Simulation summary

We ran HSE12 on Li2MgSnTe4 (I-4) and found that its computed band gap is 2.31 eV.

We ran DD-RSH-CAM on tetragonal selenium trioxide (No. 114) and found that its computed band gap is 6.73 eV.

We ran HSE on monoclinic Au₂Ag₂Sn (No. 15) and found that its computed band gap is 0.00 eV.

We ran HSE on trigonal B₄NP₂As (No. 156) and found that its computed band gap is 0.93 eV.

When rhombohedral Co₃PO₇ (No. 160) is calculated with r²SCAN (remark: not the ground state), the computed band gap is 0.00 eV.

We ran MS-PBEl on orthorhombic CSe (No. 62) and found that its computed band gap is 3.32 eV.

We ran TASK on tetragonal Cs₃NbO₈ (No. 121) (constrained to the Rb₃NbO₈ lattice) and found that its computed band gap is 3.92 eV.

We ran rev-vdW-DF2 on trigonal Ga₇AlTe₂Se₆ (No. 156) (uniaxial strain ∥ [11̄00]: +2%, transverse dimensions constant) and found that its computed band gap is 0.35 eV.

We ran HSE12s on trigonal SrMgAg₂In₂ (No. 164) and found that its computed band gap is 0.00 eV.

When orthorhombic V₂CrRh₅ (No. 38) (Amm2 atomic arrangement with 100% mixed pairs) is calculated with PBEsol+DMFT (remark: not the ground state), the computed band gap is 0.00 eV.

We ran HSE on Hf3VC3N (Cm) (on the lattice of Ti3VC3N) and found that its computed band gap is 0.00 eV.

When GaAl2Te3 (C2/m) is calculated with HSE06+D3, the computed band gap is 2.10 eV.

When In2NBi (P4/nmm) is calculated with HSE, the computed band gap is 0.00 eV.

When NaCl-type zinc telluride is calculated with r²SCAN, the computed band gap is 0.00 eV. When ZnTe (F-43m) is measured, the band gap is 2.2 eV (approximate).

We ran GW (G₀W₀@r2SCAN) on tetragonal K₂CdTiO₄ (No. 82) and found that its computed band gap is 4.66 eV.

When monoclinic La₂ScInO₆ (No. 14) (at 3 GPa) is calculated with HSE, the computed band gap is 5.39 eV.

We ran HSE on rhombohedral Pd₃AgCu₂Au₂ (No. 160) and found that its computed band gap is 0.00 eV.

We ran HSE06+D3(BJ) on C32H16O6 (P21/c) (remark: doubtful: the cell isn't fully relaxed) and found that its computed band gap is 1.57 eV.

We ran mBJ on SOCl2 (P21/c) and found that its computed band gap is 4.90 eV.

We ran r²SCAN on cubic SrPt₄Sn (No. 216) (constrained to the SrAu₄Sn lattice) and found that its computed band gap is 0.00 eV.

We ran HSE03 on orthorhombic FeRu₃ (No. 25) and found that its computed band gap is 0.00 eV.

When rhombohedral Pd₄CoCu₃O₈ (No. 166) is calculated with HSE, the computed band gap is 0.00 eV.

We ran rVV10 on monoclinic C₈H₁₀N₂O₃ (No. 9) (at 2 GPa) and found that its computed band gap is 2.37 eV.

We ran r²SCAN on tetragonal Cs₂SnCl₄I₂ (No. 139) and found that its computed band gap is 1.70 eV.

When orthorhombic Ti₄CN (No. 65) (constrained to the Hf₄CN lattice) is calculated with HSE, the computed band gap is 0.00 eV.

We ran HSE on monoclinic B₆As₅Sb (No. 6) and found that its computed band gap is 1.53 eV.

When cubic AgHgF₃ (No. 221) is calculated with HSE (remark: doubtful), the computed band gap is 1.06 eV.

When orthorhombic AgNCO (No. 63) (at 6 GPa) is calculated with rev-vdW-DF2, the computed band gap is 1.44 eV. When AgNCO (Cmcm) at ambient pressure is measured, the optical gap is 4.0 eV (optical).

We ran HSE06+D3(BJ) on 4H-gallium selenide (applied [11̄00]–[112̄0] shear of +3%) and found that its computed band gap is 1.78 eV. Measurements on GaSe (P63mc) find a band gap of 3.5 eV (film, 1 layer, 77 K, scanning tunnelling spectroscopy).

We ran HSE on cubic KPtF₃ (No. 221) and found that its computed band gap is 0.00 eV.

We ran B3PW91 on Ga2CuAgO4 (P-6m2) and found that its computed band gap is 2.06 eV.

We ran HSE on tetragonal LaPtPb₂Si (No. 107) (+2.4% strain applied along the [110] axis) and found that its computed band gap is 0.00 eV.